[PBEsol] NaHSe in C2, on the lattice of NaHS: ⟨dNN⟩ = 1.923 Å, mean radius of the first coordination shell around the selenium site = 1.488 Å
[PBEsol] Cu₃Ni in #139: electron-phonon resistivity at 300 K = 2.3 μΩ cm; vs measured: Cu0.75Ni0.25 (alloy, Fm-3m): resistivity 30.6 μΩ cm (polycrystal, 293 K, annealed, nominal composition)
[PET-MAD-S 1.6 (machine-learned potential)] Ga₃BN₂As₂ in #8: bulk elastic modulus = 116 GPa
[PET-OMat-S (machine-learned potential)] HfCoNiSi3 in R3m: elastic constant C44 = 43.18 GPa, VRH Poisson's ratio = 0.339, aggregate compressional wave velocity VP = 5.532 km/s, polycrystalline shear wave velocity = 2.729 km/s, θD from the mean sound velocity = 373.2 K
[GW (G0W0 from PBEsol)] Al₃InPAs₃ in #25: calculated lowest direct bandgap = 1.882 eV
[LDA] Rb3AuO in Pm-3m, on the lattice of K3AuO: calculated electronic band gap = 0.00 eV
[HSE06+D3(BJ)] Cu2TeI2Br4 in P-1: hole effective mass mh* harmonically averaged over directions = 0.748 m_0, modulus of rigidity (Hill average) = 9.29 GPa, isotropic Young's modulus in the Voigt–Reuss–Hill (VRH) scheme = 24.11 GPa, highest zone-center phonon frequency of the computed cell = 193.4 cm^-1, formation energy referenced to the R3̄ phases of Cu₂TeBr₆ and Cu₂TeI₆ = 4.905 meV atom⁻¹, VRH Poisson's ratio = 0.297
[HSE06] NaO in P63/mmc: calculated electronic band gap = 3.89 eV
[TASK] ZnHg₄S₂Se₃ in #44: calculated lowest direct bandgap = 0.478 eV
[HSE06] PbGeP₂ in #122: calculated lowest direct bandgap = 0.502 eV
[PBEsol+DMFT] TiNb₂C₃ in #71: highest long-lived on-site d-electron moment in the paramagnetic (PM) phase = 0.042 μ_B, largest instantaneous d-electron local moment = 1.649 μ_B, quasiparticle mass enhancement = 1.060
[LDA] VZrHfN₂ in #160, at the lattice parameters of HfZrNbN₂: electronic DOS in a window of about ±0.2 eV centered on the Fermi energy = 0.509 states/eV per atom
[PBEsol] alpha-ZrBaP₂O₈: V/N = 14.9 Å3/atom
[SG4] CaSrNBr in #164, at the lattice parameters of SrCaNI: minimum optical phonon frequency ω_min at the Γ point (imaginary modes negative) = 36.76 cm^-1, average high-frequency dielectric constant = 5.053, long-wavelength refractive index n∞ averaged over polarisation directions = 2.248, optical anisotropy Δn (ne − no) = -0.048
[r²SCAN] AuTa₄ in #69, -2% isotropic strain within the (010) plane: lattice parameter a = 3.363 Å, cell length b = 4.654 Å, c = 22.32 Å, mass density = 17.51 g/cm³, ⟨dNN⟩ = 2.781 Å, shortest Ta nearest-neighbour distance = 2.777 Å
[r2SCAN50] SnNiO₃ in #161 (remark: not the ground state): magnetic moment = 0.40 μ_B/atom
[PBEsol] AlAgSiSe₄ in #82, uniaxial [001] strain of +1% (remark: without LO-TO splitting): highest phonon wavenumber at q = 0 (without LO–TO splitting) = 415 cm^-1
[PBEsol] NaClF in #139: V/N = 17.1 Å3/atom
[r2SCAN+D3(BJ)] In3GaSe4 in R3m: hole effective mass mh* harmonically averaged over directions = 0.238 m_0
[LDA] Co₂Nb in #71: magnetic moment = 0.39 μ_B/atom
[HSE06+BSE] IF₃ in #36: binding energy of the lowest Q = 0 exciton = 1.758 eV
[r2SCAN+rVV10] SnCuAuMg in #216: calculated electronic band gap = 0.00 eV
[MS2] In2HfCl2Br4 in C2/m: calculated lowest direct bandgap = 2.937 eV
[PBEsol] Ge₃Al₅ in #65 (remark: doubtful): electronic DOS in a window of about ±0.2 eV centered on the Fermi energy = 0.420 states/eV per atom
[r2SCAN+D3(BJ)] LaFCl₂ in #194: minimum optical phonon frequency ω_min at the Γ point (imaginary modes negative) = 21.26 cm^-1
[LDA] ZnMgO₂ in #186, at a pressure of 6 GPa: calculated electronic band gap = 1.80 eV; vs measured: ZnMgO2 (alloy, P63mc): band gap 4.5 eV (film)
[PBEsol] Cu₃HfS₄ in #121: bulk elastic modulus = 87 GPa
[PBEsol] Sn₂CdMgP₄ in #82: electron effective mass m* = 0.09 m_0
[PBEsol+DMFT] WMoSn in I4/mmm, at 4.5 GPa: highest long-lived on-site d-electron moment in the paramagnetic (PM) phase = 0.057 μ_B, largest instantaneous d-electron local moment = 1.727 μ_B, quasiparticle mass enhancement = 1.065
[rVV10] Hg3As2I2 in C2/m, at 1 GPa (remark: without LO-TO splitting): highest phonon wavenumber at q = 0 (without LO–TO splitting) = 212 cm^-1
[rMS-RPBEl] Ga₂In₂PAs₃ in #156: V/N = 25.6 Å3/atom
[r2SCAN+rVV10] C54-TiSi₂, -1.6% isotropic strain within the (100) plane: V/N = 13.5 Å3/atom; vs measured: unstrained TiSi2 (Fddd): volume 14.14 Å³/atom (diffraction)